Calculated properties

monoclinic CdZnSSe (Cm)
functional: PET-OMat-S (machine-learned potential)
V/N: 25 Å3/atom

1T-HfS2, +3.6% uniaxial strain parallel to [1-100]
functional: r2SCAN+rVV10
V/N: 23 Å3/atom

orthorhombic TaVN2 (Cmc2_1)
functional: HSE
V/N: 10 Å3/atom

cubic ZrRuFeSn (F-43m), +2.4% uniaxial strain parallel to [110]
functional: MACE-MPA-0 (machine-learned potential)
V/N: 16 Å3/atom

rhombohedral Zn2SiGeSe6 (R3)
functional: rVV10
V/N: 23 Å3/atom

hexagonal SnC (P6_3mc)
functional: GGA-PBEsol
V/N: 16 Å3/atom

monoclinic PdAuZn10 (C2/m)
functional: GGA-PBEsol
V/N: 14 Å3/atom

orthorhombic VB4 (Immm)
functional: MS-PBEl
V/N: 8 Å3/atom

monoclinic LiO (C2/m), pressurized to 3 GPa
functional: PET-MAD-S 1.6 (machine-learned potential)
V/N: 8 Å3/atom
lab value: LiO (P63/mmc) at ambient pressure: volume = 8.37 Å³/atom (diffraction)

orthorhombic SrRuNi (Imma)
functional: SevenNet-0 (machine-learned potential)
V/N: 19 Å3/atom

trigonal RuIrNiAl3 (P3m1)
functional: r²SCAN
V/N: 13 Å3/atom

monoclinic AgCdCl3 (C2/m)
functional: DFT-LDA
V/N: 23 Å3/atom

tetragonal ZnAl2Se4 (I-42m), biaxially strained by -2% in the (110) plane
functional: HSE
V/N: 23 Å3/atom
lab value: unstrained ZnAl2Se4 (I-4): volume = 23.58 Å³/atom (diffraction)

CsRbZnS (F-43m)
functional: GGA-PBEsol
V/N: 33 Å3/atom

AgAu3Br3I (Cm)
functional: mBEEF
V/N: 37 Å3/atom

orthorhombic V3CuAg (Cmcm)
functional: PET-OMat-S (machine-learned potential)
V/N: 14 Å3/atom